DFT results

Within HSE06, Mg3Pd4In2 [P-3m1] is found to have a calculated band gap E_g of 0.00 eV. Within r2SCAN, Ga4Al2PSb5 [P3m1] is found to have a heat of formation of -0.25 eV atom⁻¹. Within HSE06, Na3TaF8 [C2/c] (-2% biaxial strain in the (100) plane) is found to have a calculated band gap E_g of 7.18 eV. H8Si [I-4m2] was studied in PET-OMAD-S+D3(BJ) (machine-learned potential), where its frequency of the lowest Γ-point optical mode (negative values denote imaginary frequencies) equals 38.20 cm-1. Within PET-MAD-S 1.6 (machine-learned potential), Cl4HNa5 [I4/mmm] is found to have a mean atomic volume of 21.0 Å³/atom. MgPb3Se5Sn [R-3m] (R-3m order with 33% unlike pairs) was studied in r2SCAN, where its heat of formation equals -0.75 eV atom⁻¹. Within HSE12s, Cu3Se2 [R32] is found to have a density of electronic states g(E) within roughly 0.2 eV on either side of the Fermi level of 0.650 states/eV per atom. BeMgS6Zn4 [Cm] (-2% uniaxial strain along [100]) was studied in HSE06, where its lattice parameter along the a axis equals 6.435 Å, its b equals 11.46 Å, its c-axis lattice parameter equals 6.232 Å, its mass per unit volume equals 3.519 g/cm^3, its average nearest-neighbor distance equals 2.248 Å and its minimum distance from S to its nearest neighbors equals 2.121 Å. HLuO2 [P2_1/m] (on the lattice of DyHO2) was studied in PBEsol, where its average nearest-neighbor distance equals 1.608 Å and its Lu-site bond length averaged over the 7 nearest neighbours equals 2.318 Å. GeO4Sn [I-4] was studied in HSE06, where its heat of formation equals -1.56 eV atom⁻¹. O7SnSr3Ti [I4mm] was studied in r2SCAN, where its calculated band gap E_g equals 2.35 eV. Within LDA, BiCl6Cr [C2] (spins up-up-down) is found to have a calculated band gap E_g of 1.34 eV. Cr6Fe7 [R-3m] (on the lattice of Fe7Mo6) was studied in r2SCAN (remark: doubtful), where its density of electronic states g(E) within roughly 0.4 eV on either side of the Fermi level equals 0.942 states/eV per atom, its near-E_F spin polarization equals 0.38 % and its largest atomic spin magnetic moment equals 2.756 μ_B. AlMgScTe4 [I-4] was studied in PET-OMAD-S (machine-learned potential), where its G_H equals 10.21 GPa, its E_VRH equals 26.86 GPa, its second-order elastic constant C11 equals 37.02 GPa, its second-order elastic constant C12 equals 23.11 GPa, its second-order elastic constant C13 equals 18.77 GPa and its second-order elastic constant C33 equals 27.32 GPa. dipotassium pentaselenide [C2/m] (at 2 GPa) was studied in HSE06, where its calculated band gap E_g equals 1.43 eV. barium orthovanadate [C2/m] was studied in r2SCAN, where its calculated minimum direct band gap equals 4.308 eV. Measurements on Ba3V2O8 (R-3m) find a band gap of 3.8 eV (powder, diffuse reflectance).